{"compound": "FrLuTe2", "space_group": "P63/mmc", "method": "HISS", "electron effective mass [mₑ]": 0.41}
{"compound": "Sb2O2Se", "space_group": "I4/mmm", "method": "optB88-vdW", "V/N [Å^3/atom]": 18.1}
{"compound": "Ni1 Pd1 Re1 Se6", "space_group": "No. 149", "system": "with the lattice vectors of MnNiPdSe6", "method": "r2SCAN+rVV10", "computed E_g [eV]": 0.00}
{"compound": "C1 O3 Rb1", "space_group": "No. 167", "method": "SevenNet-l3i5 (machine-learned potential)", "G_H [GPa]": 5.53, "polycrystalline Young's modulus (Hill) [GPa]": 15.05, "elastic stiffness coefficient c11 [GPa]": 26.83, "elastic stiffness coefficient c12 [GPa]": 13.64, "elastic stiffness coefficient c13 [GPa]": 14.81, "elastic stiffness coefficient c33 [GPa]": 21.52}
{"compound": "Ag3 Ba2 Li1 Y2", "space_group": "No. 107", "method": "LDA", "mean density of states in a window of roughly ±0.2 eV centred on E_F [states/eV per atom]": 0.831}
{"compound": "Cu1 Hf1 Rh2", "space_group": "No. 123", "method": "LDA", "mean density of states in a window of roughly ±0.2 eV centred on E_F [states/eV per atom]": 0.843, "average v_F [10⁵ m/s]": 2.962, "G_H [GPa]": 99.07, "polycrystalline Young's modulus (Hill) [GPa]": 260.2, "elastic stiffness coefficient c11 [GPa]": 329.1, "elastic stiffness coefficient c12 [GPa]": 161.2}
{"compound": "Al1 Pt2 Sr1 Ti1", "space_group": "No. 119", "method": "MACE-MPA-0 (machine-learned potential)", "remark": "without LO-TO splitting", "highest phonon wavenumber at q = 0 (without LO–TO splitting) [cm^-1]": 273}
{"compound": "Br1 O1 Sr1", "space_group": "No. 12", "system": "with the lattice vectors of CaOBr", "method": "MACE-MPA-0+D3(BJ) (machine-learned potential)", "frequency of the lowest Γ-point optical mode (negative values denote imaginary frequencies) [cm^-1]": 62.76}
{"compound": "Ga2 O3", "space_group": "No. 160", "system": "-1.5% biaxial strain parallel to (0001), zero out-of-plane strain", "method": "MACE-MPA-0 (machine-learned potential)", "total energy per atom referenced to zero strain [meV/atom]": 7.588, "average in-plane stress (tensile positive) [GPa]": -7.954}
{"compound": "Cu1 Ga1 Se1 Te1", "space_group": "No. 24", "method": "r2SCAN+D3(BJ)", "computed E_g [eV]": 0.56, "measured": "Cu1 Ga1 Se1 Te1 (I-42d): band gap 1.5 eV (film, optical transmittance and reflectance)"}
{"compound": "Al4CO4", "space_group": "Cmc21", "system": "-1% uniaxial strain along [010]", "method": "DD-RSH-CAM", "computed direct gap E_g,dir [eV]": 6.816}
{"compound": "Mg1 Te6 Zn5", "space_group": "No. 156", "method": "r2SCAN", "directional harmonic mean hole mass ⟨1/m_h*⟩⁻¹ [mₑ]": 0.303}
{"compound": "Ca3 Nb2 O8", "space_group": "No. 166", "method": "r2SCAN+rVV10", "electron effective mass [mₑ]": 0.47}
{"compound": "Ca1 Cd3 Te5 Zn1", "space_group": "No. 160", "method": "r2SCAN", "theoretical density [g/cm3]": 5.062, "average distance from each atom to its closest neighbor [Å]": 2.804, "length of lattice vector a [Å]": 4.609, "cell parameter along the c axis [Å]": 57.81, "average distance from the Ca site to its 4 nearest neighbors [Å]": 3.007}
{"compound": "Ga2 Ge1 S1", "space_group": "No. 122", "method": "HSE06", "computed direct gap E_g,dir [eV]": 1.460, "directional harmonic mean hole mass ⟨1/m_h*⟩⁻¹ [mₑ]": 0.297}
{"compound": "NbMoSi2", "space_group": "P3m1", "method": "r2SCAN", "mean density of states in a window of roughly ±0.2 eV centred on E_F [states/eV per atom]": 0.480}
{"compound": "In3 O8 Sc1 Zn2", "space_group": "No. 166", "method": "PBEsol", "Debye temperature derived from elastic moduli [K]": 455.8}
{"compound": "Br3 Cl1 F4 Rb2 Sc2", "space_group": "No. 107", "system": "-4.5% biaxial strain parallel to (001), zero out-of-plane strain", "method": "PBEsol", "total energy per atom referenced to zero strain [meV/atom]": 48.17, "average in-plane stress (tensile positive) [GPa]": -7.955}
{"compound": "Y4MoAl3", "space_group": "I4/mmm", "method": "PBEsol", "remark": "without LO-TO splitting", "highest phonon wavenumber at q = 0 (without LO–TO splitting) [cm^-1]": 269}
{"compound": "Cu1 Mg1 Se4 Zn2", "space_group": "No. 121", "method": "PBEsol", "frequency of the lowest Γ-point optical mode (negative values denote imaginary frequencies) [cm^-1]": 68.56}
{"compound": "In2 S1 Si1", "space_group": "No. 166", "method": "LDA", "remark": "doubtful: it includes the strain energy of another functional's geometry", "ΔE_f [eV per atom]": -0.10}
{"compound": "InAlN2", "space_group": "P3m1", "system": "-1.6% uniaxial strain along [1-100]", "method": "PBEsol", "frequency of the lowest Γ-point optical mode (negative values denote imaginary frequencies) [cm^-1]": 139.1, "direction-averaged lattice contribution to the thermal conductivity at room temperature [W/(m K)]": 92.80, "lattice contribution to the thermal conductivity normal to the c axis at room temperature [W/(m K)]": 102.3, "lattice thermal conductivity κ_L along c at room temperature [W/(m K)]": 73.82, "lattice thermal conductivity (κ_xx + κ_yy + κ_zz)/3 at room temperature with one isotope per element [W/(m K)]": 93.77}
{"compound": "Mo9 Nb1 W2", "space_group": "No. 71", "method": "optB88-vdW", "mean density of states in a window of roughly ±0.4 eV centred on E_F [states/eV per atom]": 0.606}
{"compound": "Cd1 I4 Li2", "space_group": "No. 111", "system": "+1.2% (001) biaxial strain", "method": "r2SCAN", "V/N [Å^3/atom]": 37.5}
{"compound": "TaMn", "space_group": "Pm-3m", "method": "HSE06", "computed E_g [eV]": 0.00}
{"compound": "Cl2 F4 Rb2 Ti1", "space_group": "No. 12", "method": "DD-RSH-CAM", "computed direct gap E_g,dir [eV]": 7.850}
{"compound": "Cu1 Hg2 S4 Sb1", "space_group": "No. 121", "method": "PET-OMAD-S (machine-learned potential)", "frequency of the lowest Γ-point optical mode (negative values denote imaginary frequencies) [cm^-1]": -57.94}
{"compound": "Mg1 Na1 Sb1", "space_group": "No. 216", "method": "MN15-L", "electron effective mass [mₑ]": 0.33}
{"compound": "Ag1 Pd6 Pt1", "space_group": "No. 225", "system": "with the lattice vectors of PtPd6Cu", "method": "GAM", "mean density of states in a window of roughly ±0.2 eV centred on E_F [states/eV per atom]": 1.637}
{"compound": "Au5 Ta1", "space_group": "No. 12", "system": "under 9 GPa pressure", "method": "r2SCAN", "mean density of states in a window of roughly ±0.2 eV centred on E_F [states/eV per atom]": 0.407}
{"compound": "1T-VS2", "space_group": "P-3m1", "system": "+2.25% shear strain between [11-20] and [0001]", "method": "rVV10", "remark": "without LO-TO splitting", "highest phonon wavenumber at q = 0 (without LO–TO splitting) [cm^-1]": 397, "measured": "unstrained VS2 (P-3m1): highest zone-centre phonon 390 cm⁻¹ (powder, 5 K, far-infrared absorption in a CsI pellet)"}
{"compound": "ordered Sc0.2In0.6Al0.2N", "space_group": "No. 160", "method": "r2SCAN", "directional harmonic mean hole mass ⟨1/m_h*⟩⁻¹ [mₑ]": 0.533}